Within HSE, Li₂In₂SiS₆ (space group No. 9) (on the r2SCAN structure) is found to have a theoretical E_gap of 3.27 eV. In experiments on Li2In2SiS6 (Cc), the band gap is 3.61 eV.

Tb4GaSbS9 (space group Aea2) (on the r2SCAN structure) was studied in HSE (remark: 4f levels left out), where its theoretical E_gap equals 3.13 eV. As measured, Tb4GaSbS9 (Aea2) has a band gap of 2.44 eV (orthorhombic).

silver(I) iodide (space group No. 216) was studied in B3LYP, where its theoretical E_gap equals 2.75 eV. When it is measured, the band gap is 2.8 eV (zincblende).

Within PBE0, Sr₂InNbO₆ (space group No. 14) is found to have a theoretical E_gap of 6.11 eV.

Within G₀W₀@r²SCAN, α-Cs3Sb2Cl9 (space group P321) (on the r2SCAN+rVV10 structure) is found to have a theoretical E_gap of 3.90 eV. In the lab, it shows an optical gap of 2.86 eV (single crystal, 295 K, UV-vis absorption edge).

monoclinic germanium phosphide was studied in HSE06+D3, where its theoretical E_gap equals 0.71 eV. In the lab, it shows a band gap of 0.9 eV.

Within B3LYP, CsTmZnTe₃ (space group No. 63) (remark: 4f levels left out) is found to have a theoretical E_gap of 2.59 eV.

Within r²SCAN, zinc selenite (space group No. 61) is found to have a theoretical E_gap of 4.66 eV.

marcasite-type chromium diantimonide was studied in HSE, where its theoretical E_gap equals 0.00 eV. Experiment gives CrSb2 (Pnnm) a band gap of 0.14 eV (marcasite/loellingite type, 200 to 260 K, thermal gap, from slope Eg/2kT, resistivity vs temperature).

CoSb3 (space group Im-3) (on the r2SCAN structure) was studied in HSE, where its theoretical E_gap equals 0.74 eV. In the lab, CoSb3 (Im-3) shows a band gap of 0.2 eV (skutterudite, approximate).

CsTbCdSe₃ (space group No. 63) (on the r2SCAN+rVV10 structure) was studied in B3LYP (remark: 4f levels left out), where its theoretical E_gap equals 3.43 eV. When it is measured, the band gap is 2.67 eV (single crystal, (010) face).

β-gallium(II) sulfide (on the r2SCAN+rVV10 structure) was studied in HISS, where its theoretical E_gap equals 2.64 eV. In the lab, it shows a band gap of 2.58 eV (2H beta layered hexagonal, 300 K, optical absorption).

alpha-beryllia was studied in HSE06+D3, where its theoretical E_gap equals 9.89 eV. In experiments on it, the band gap is 10.59 eV (ground-state structure, not zinc-blende; at Γ).

TaCl4 (space group C2/m) was studied in B3LYP, where its theoretical E_gap equals 2.73 eV.

Within G₀W₀@r²SCAN, plus r²SCAN's shift by spin-orbit coupling, InPS₄ (space group No. 82) (on the r2SCAN structure) is found to have a theoretical E_gap of 3.95 eV. When InPS4 (I-4) is measured, the band gap is 3.44 eV.

Within evGW0, Pb5S2I6 (space group C2/m) (on the r2SCAN+rVV10 structure) is found to have a theoretical E_gap of 2.88 eV. Experiment gives Pb5S2I6 (C2/m) an optical gap of 2.0 eV (single crystal, 298 K, approximate value, reflectance).

orthorhombic perovskite strontium zirconium oxide (space group No. 62) (on the r2SCAN structure) was studied in HSE, where its theoretical E_gap equals 5.31 eV.

layered perovskite Sr2RuO4 (space group I4/mmm) was studied in PBE0, where its theoretical E_gap equals 2.32 eV.

Within HSE06+D3, orthorhombic LuFeO3 (space group Pnma) is found to have a theoretical E_gap of 3.69 eV. Experiment gives it an optical gap of 2.06 eV (taking the gap as direct, at an unstated temperature, from a Tauc plot of absorbance, on a powder).

Within rev-vdW-DF2, Na₃MoO₄Cl (space group No. 129) is found to have a theoretical E_gap of 4.27 eV.

Within B3LYP, Tl2SnS3 (space group C2/m) (on the r2SCAN+rVV10 structure) is found to have a theoretical E_gap of 1.88 eV. Experiment gives it a band gap of 1.44 eV (indirect).

α-lithium iridate (space group No. 12) was studied in HSEsol, where its theoretical E_gap equals 1.21 eV. As measured, it has a band gap of 0.34 eV (optical conductivity onset).

ErFeO3 (space group Pnma) was studied in PBE0 (remark: 4f levels left out), where its theoretical E_gap equals 4.42 eV. As measured, ErFeO3 (Pnma) has a band gap of 2.1 eV (nanostructure).

Within r²SCANh, BaNd₂CuO₅ (space group No. 127) (remark: 4f levels left out) is found to have a theoretical E_gap of 2.92 eV.